## RhTa (space group P4/mmm)
DFT-PBEsol results
compression modulus: 260 GPa

## Al8NiTa2Ti (space group Pmm2)
PET-OMat-S (machine-learned potential) results
compression modulus: 122 GPa

## GaBi2Zr3 (space group Cmcm)
DFT-PBEsol results
compression modulus: 96 GPa

## NbAs2 (space group C2/m), started as C2/m
DFT-PBEsol results
compression modulus: 139 GPa

## YTeS (space group Cm)
MACE-MPA-0 (machine-learned potential) results
compression modulus: 48 GPa

## AuS (space group P21/c)
rev-vdW-DF2 results
compression modulus: 51 GPa

## NaH (space group Fm-3m)
PET-OMat-S (machine-learned potential) results
compression modulus: 27 GPa
expt.: bulk modulus 19.4 GPa (powder, high-pressure X-ray diffraction)

## NiMnCo2Fe6 (space group P4mm)
MACE-MPA-0 (machine-learned potential) results
compression modulus: 166 GPa

## L12 Ni3Ge (space group Pm-3m)
DFT-HSE06 results
compression modulus: 211 GPa

## RhSc2Mg (space group P4/mmm)
DFT-PBEsol results
compression modulus: 68 GPa

## Ni5Ru (space group Cmmm)
PET-OMat-S (machine-learned potential) results
compression modulus: 193 GPa

## Ca2ZnO3 (space group Immm)
DFT (LDA) results
compression modulus: 141 GPa

## In3Zr2Hf3 (space group Immm)
DFT-PBEsol results
compression modulus: 109 GPa

## Cu4CdCaO6 (space group P2_1/m)
DFT-r2SCAN results
remark: doubtful: the k-mesh, or the interpolation on it, may be too coarse
compression modulus: 82 GPa

## LiAu7 (space group I4/mmm)
DFT-PBEsol results
compression modulus: 150 GPa

## Ti3SbO2 (space group P-3m1)
MACE-MPA-0 (machine-learned potential) results
compression modulus: 181 GPa

## SrBa3Po4 (space group Pm-3m)
vdW-DF-C09 results
compression modulus: 33 GPa

## TiO2 (space group P42/mnm), on the lattice of SnO2
DFT-r2SCAN results
compression modulus: 105 GPa
expt.: unstrained TiO2 (rutile, P42/mnm): bulk modulus 210 GPa

## Zn2SiSe4 (space group Fd-3m), fixed Ni2SiSe4 cell
DFT-PBEsol results
compression modulus: 126 GPa

## CuIrBa2O6 (space group Fm-3m)
DFT-PBEsol results
compression modulus: 128 GPa

## MnCd2 (space group P4/mmm), on the lattice of MnAl2
DFT-r2SCAN results
remark: doubtful
compression modulus: 218 GPa

## Au7V5 (space group C2/m)
PET-OMat-S (machine-learned potential) results
compression modulus: 137 GPa

## GdRbSeS (space group P2/m), fixed CsGdSeS cell
DFT-HSE06 results
compression modulus: 29 GPa

## Ta2La4O11 (space group P-1)
SevenNet-l3i5 (machine-learned potential) results
compression modulus: 129 GPa